Calculated properties

When F substituting for O in tistarite (Ti2O3) (x_F = 4.17%) is calculated with HISS (remark: doubtful: the cell isn't fully relaxed), the N(E) within ~0.4 eV of EF is 0.125 states/eV per atom.
We ran OFR2 on Se substituting for P (site 1 of 2) in ordered InP0.5As0.25Sb0.25 [I-4] (on 1 of 10 sublattice sites) (remark: doubtful: it includes the strain energy of another functional's geometry) and found that its ΔE_sub is -0.20 eV.
We ran HSE06 on a neutral Rh vacancy in Zr2RhPt3Si4 [P-4m2] (40-atom cell, from the pure elements) (remark: doubtful: it includes the strain energy of another functional's geometry) and found that its formation energy is 3.07 eV.
We ran vdW-DF3-opt2 on LaGaGe [P3m1] and found that its theoretical E_LUMO − E_HOMO is 0.000 eV.
We ran LDA on the (001) surface plane of In6GaSn2 [C2/m] (slab thickness = 10.1 Å) (remark: doubtful) and found that its work function is 4.04 eV.
We ran HSE06 on Y16Sc3Al5O36 [P1] and found that its theoretical E_gap is 5.55 eV.
We ran PBEsol on a (10-11) surface slab of Pt2Sn5 (roughly 8 angstroms thick) and found that its N(E) within ~0.2 eV of EF is 0.453 states/eV per atom.
We ran BEEF-vdW on Ta4Ir [I4/m] (remark: doubtful: it includes the strain energy of another functional's geometry) and found that its E_f is -0.29 eV/atom.
We ran PBEsol on the (11-20) surface plane of ordered Ga0.8Al0.2P0.2Sb0.8 [R3m] (slab thickness = 6.4 Å) and found that its IP is 4.82 eV.
When a (10-10) surface slab of Hf6Sn2Ge (~13 Å thick, indexed on the ordered crystal's axes, outermost Sn replaced by Pb) is calculated with SCAN+rVV10, the work function is 4.11 eV.
We ran PET-OMAD-S (machine-learned potential) on ordered Ta1.5Nb1.5Pt [R32] and found that its V/N is 16.9 A^3/atom.
When Ni6Cu7Al [Amm2] is calculated with EAM (force field), the bulk modulus B is 105 GPa.
When Hf substituting for Ta (next to 8 Ta) in Ta7Mo [Cmmm] (x_Hf = 3.57%) is calculated with HSE06, the N(E) within ~0.4 eV of EF is 0.965 states/eV per atom.
We ran r²SCAN on Ir4NbSn7 [Immm] (pair in the close arrangement) and found that its N(E) within ~0.4 eV of EF is 0.350 states/eV per atom.
When SrCaSi [P-62m] is calculated with CAM-B3LYP, the theoretical E_gap is 3.40 eV.
We ran r2SCAN+SOC on a neutral La self-interstitial in La2Zn5Sn [P21/m] (32 atoms per supercell) and found that its N(E) within ~0.4 eV of EF is 0.418 states/eV per atom.
Measurements on bulk Lu2O3 (Ia-3) find a band gap of 5.5 eV (optical edge). We ran HISS on the (100) surface plane of B-type Lu2O3 (slab thickness = 4.5 Å) and found that its theoretical E_gap is 4.77 eV.
We ran v2-sregTM on the (110) surface plane of CrTaC2 [P4/mmm] (slab thickness = 8.6 Å) (remark: doubtful) and found that its magnetic moment per atom is 0.46 μB/atom.
We ran HISS+SOC on the (001) surface plane of FrCdI3 [C2/m] (slab thickness = 12.2 Å) and found that its conduction band minimum below the vacuum level is 2.45 eV.
We ran PBE0 on SnSi2N4 [Cc] and found that its theoretical max. energy gap near EF is 4.444 eV and its theoretical E_LUMO − E_HOMO is 4.444 eV.
We ran PET-OMat-S (machine-learned potential) on Sn2CdTeS2 [Cmcm] (remark: doubtful: the cell and its end members may not have kept one structure) and found that its energy of mixing ΔE_mix (reference states: Sn2CdS3 and Sn2CdTe3, both in space group I4/mmm) is 55.61 meV atom⁻¹.
We ran PBEsol on a neutral In vacancy in AgInSn [P2/m] (24-atom cell) and found that its N(E) within ~0.4 eV of EF is 0.395 states/eV per atom.
We ran PET-OMat-S (machine-learned potential) on Y3Ga2Sn2 [C2/m] and found that its bulk modulus B is 63 GPa.
We ran PET-OMat-S (machine-learned potential) on ordered Ba1.5Ca0.5Mg [P4/mmm] and found that its E_f is -0.02 eV/atom.
We ran r²SCAN on a neutral vacancy on the C sublattice in Ti4AuC2As [P-6m2] (32 atoms per supercell) and found that its average nearest-neighbor outward relaxation at the defect site is 0.075 Å and its maximum change in position of a host atom is 0.095 Å.
When Cs3VO2S2 [Imm2] is calculated with r²SCAN (remark: doubtful: it relaxed to a cell whose proportions differ from the given one's by over 8%), the minimum optical phonon frequency ω_min at the Γ point (imaginary modes negative) is -64.15 cm-1.
When the (0001) surface plane of Cu3In [P63/mmc] (slab thickness = 8.6 Å) is calculated with MS-PBEl (remark: doubtful: it includes the strain energy of another functional's geometry), the surface energy is 1.07 J m⁻².
We ran LDA on Ca2Mg3Y [P4/mmm] and found that its N(E) within ~0.2 eV of EF is 1.052 states/eV per atom.
We ran HSE06 on a neutral H interstitial in Bi3InTe6 [Cmc21] (40-atom cell) and found that its theoretical max. energy gap near EF is 0.880 eV and its theoretical E_LUMO − E_HOMO is 0.000 eV.
When the (110) surface plane of V2MoMn [F-43m] (slab thickness = 6.2 Å) is calculated with HSE06, the work function is 4.76 eV.
We ran PBEsol on La5PSe4 [I4/mmm] and found that its E_f is -1.96 eV/atom.
When PbCd4S3Se2 [C2/m] is calculated with HSE06, the a is 13.25 Å, the b is 3.982 Å and the unit-cell edge length c is 9.805 Å.